First-principles data

[HSE12] C22F14 (space group P21/c), -3% biaxial strain in the (010) plane, other dimensions held: computed E_g (direct) = 1.243 eV, directionally averaged hole effective mass (harmonic mean) = 2.283 m_e [expt.: C22F14 (P21/c): band gap = 2.5 eV (film, 10 nm)]
[M08-SO] Cd2MgSe3 (space group Immm), on the lattice of Ca2MgSe3: computed E_g (direct) = 2.927 eV
[evGW0@r2SCAN] BiN2F5 (space group Immm), +3% biaxial strain in the (100) plane, other dimensions held: computed E_g (direct) = 7.468 eV
[HSE06 hybrid DFT] Ba2PbAsBi (space group Cmc21): computed E_g (direct) = 0.343 eV
[revPBE0] In5AlSb3As3 (space group P3m1): computed E_g (direct) = 0.745 eV
[HSE06 hybrid DFT] RbLi3S2 (space group C2/m), +1.5% biaxial strain in the (100) plane: computed E_g (direct) = 4.121 eV, strain energy E_s = 1.147 meV/atom, average of the two in-plane principal stresses (tension taken as positive) = 0.700 GPa
[EV93] Ca2TeSe (space group P4/mmm): computed E_g (direct) = 0.549 eV
[DD-RSH-CAM] tetragonal strontium tungstate, -1.5% uniaxial strain along [110]: computed E_g (direct) = 7.746 eV
[vdW-DF-cx] MgZn2SSe2 (space group P3m1) (remark: doubtful: the gap is so narrow that the bands may be crossed or inverted): computed E_g (direct) = 0.752 eV
[DSH] CO2 (carbon dioxide) (space group P42/mnm): computed E_g (direct) = 12.46 eV
[GGA-PBEsol] Li2BaSiO4 (space group I-42m), +1% biaxial strain in the (100) plane: computed E_g (direct) = 4.680 eV
[DD-r2SCANH] skippenite (Bi2Se2Te) (space group R-3m), +4.5% biaxial strain in the (11-20) plane: computed E_g (direct) = 1.400 eV [expt.: unstrained Bi2Se2Te (alloy, R-3m): band gap = 0.25 eV (ARPES at 10-80 K)]
[optPBE-vdW] cinnabar (mercury sulfide) (space group P3221): computed E_g (direct) = 1.437 eV [expt.: band gap = 2.0 eV (red form)]
[HSE06 hybrid DFT] Bi2Si2O7 (space group C2/m): computed E_g (direct) = 3.569 eV, directionally averaged hole effective mass (harmonic mean) = 0.868 m_e
[r2SCAN0] Ca4GeTe2S3 (space group C2), -2.4% uniaxial strain along [100]: computed E_g (direct) = 3.490 eV
[HSE06 hybrid DFT] Y6ScGaN8 (space group P2/m): computed E_g (direct) = 1.318 eV